Computed values

We ran PBEsol on HfZr3Ni4Au2 [Amm2] and found that its average volume per atom is 16 Å³ per atom.
We ran r2SCAN on orthorhombic BaSrZnBi2 [Cmc2_1] and found that its average volume per atom is 36 Å³ per atom.
We ran PET-OMat-S (machine-learned potential) on orthorhombic VCo2B4 [Immm] and found that its average volume per atom is 8 Å³ per atom.
When monoclinic CsRbSrSn2S4 [Cm] is calculated with HSE06, the average volume per atom is 32 Å³ per atom.
When orthorhombic Mo3W5Cr [Imm2] is calculated with r2SCAN+rVV10, the average volume per atom is 15 Å³ per atom.
When tetragonal CdGeAs2 [P-4m2] is calculated with PBEsol, the average volume per atom is 25 Å³ per atom.
We ran MACE-MPA-0 (machine-learned potential) on Sc6Ru5Co [Immm] and found that its average volume per atom is 16 Å³ per atom.
When orthorhombic Ag5Au3Sn [Imm2] is calculated with PET-OMAD-S (machine-learned potential), the average volume per atom is 17 Å³ per atom.
Measurements on Sr2IrO4 (I41/acd) find a volume of 13.89 Å³/atom (diffraction). We ran SevenNet-l3i5 (machine-learned potential) on Sr2IrO4 [I4/mmm] and found that its average volume per atom is 14 Å³ per atom.
We ran PET-MAD-S 1.6 (machine-learned potential) on triclinic Cu2MoWO7 [P-1] and found that its average volume per atom is 12 Å³ per atom.
We ran SevenNet-0 (machine-learned potential) on triclinic BaIrPtS5O [P1] and found that its average volume per atom is 22 Å³ per atom.
When tetragonal CaCo4In6 [I-42m] is calculated with PBEsol, the average volume per atom is 19 Å³ per atom.
When monoclinic ordered Cd0.6Zn0.4S [C2] is calculated with PBEsol, the average volume per atom is 22 Å³ per atom.
We ran PET-MAD-S 1.6 (machine-learned potential) on tetragonal Mg3Y4Ag [P4/mmm] and found that its average volume per atom is 27 Å³ per atom.
We ran PET-MAD-S 1.6 (machine-learned potential) on triclinic Pb3TeSeBr2 [P-1] and found that its average volume per atom is 37 Å³ per atom.
We ran PBEsol on orthorhombic Au4Al3 [Fmmm] and found that its average volume per atom is 16 Å³ per atom.
We ran PET-OMat-S (machine-learned potential) on tetragonal ordered Cs0.5Rb0.5CaBi [P4mm] and found that its average volume per atom is 45 Å³ per atom.
When Fe4Pd4Ni [I4/mmm] is calculated with PBEsol, the average volume per atom is 13 Å³ per atom.
When BaRh2In5 [Immm] is calculated with PBEsol, the average volume per atom is 23 Å³ per atom.
When monoclinic ordered Cd0.25Zn0.75S [Cm] is calculated with HSE06, the average volume per atom is 21 Å³ per atom.
When AgGaP2S6 [C2] is calculated with HSE06+D3, the average volume per atom is 21 Å³ per atom.
When trigonal TaMoFe4 [P-3m1] is calculated with PET-OMat-S (machine-learned potential), the average volume per atom is 13 Å³ per atom.
When orthorhombic PtNi2B [Cmcm] is calculated with r2SCAN+rVV10, the average volume per atom is 10 Å³ per atom.
When monoclinic Ba4LiCu2AgAs4 [Cm] is calculated with r2SCAN, the average volume per atom is 31 Å³ per atom.